Simulation summary

At the PBEsol level, In<sub>2</sub>AlSe<sub>4</sub> (I-4) shows an average volume per atom of 28 Å3/atom. At the SevenNet-0+D3(BJ) (machine-learned potential) level, Zn<sub>3</sub>STe<sub>2</sub> (P3m1) (+1% axial strain in the [1-100] direction) shows an average volume per atom of 25 Å3/atom. At the PBEsol level, CaZnBiSb (I4/mmm) shows an average volume per atom of 26 Å3/atom. At the PBEsol level, Ge2SnSeTe2 (Immm) shows an average volume per atom of 26 Å3/atom. According to PBEsol, RaN2 (C2/c) (-0.75% biaxial strain in the (010) plane) has an average volume per atom of 19 Å3/atom. At the r2SCAN level, bismuth sulphide (R-3m) (at p = 2 GPa) shows an average volume per atom of 24 Å3/atom. When Bi2S3 (Pnma) at ambient pressure is measured, the volume is 25.35 Å³/atom (diffraction). At the PET-MAD-S 1.6 (machine-learned potential) level, La<sub>2</sub>AgAuO<sub>4</sub> (P-1) (+1% axial strain in the [010] direction) shows an average volume per atom of 18 Å3/atom. According to BEEF-vdW, SrSb<sub>4</sub>O<sub>6</sub>Br<sub>2</sub> (I4/mmm) has an average volume per atom of 20 Å3/atom. At the HSE06 level, chalcopyrite silver thioaluminate (I-42d) (at p = 1 GPa) shows an average volume per atom of 21 Å3/atom. Experimentally, AgAlS2 (I-42d) at ambient pressure has a volume of 20.80 Å³/atom (diffraction). At the r2SCAN level, Nb<sub>2</sub>AlC MAX phase (P6<sub>3</sub>/mmc) shows an average volume per atom of 15 Å3/atom. At the SevenNet-0 (machine-learned potential) level, Zr3Ge2SiN8 (R3m) shows an average volume per atom of 12 Å3/atom. At the r2SCAN+rVV10 level, SnBiS (C2/m) (at p = 6 GPa) shows an average volume per atom of 26 Å3/atom.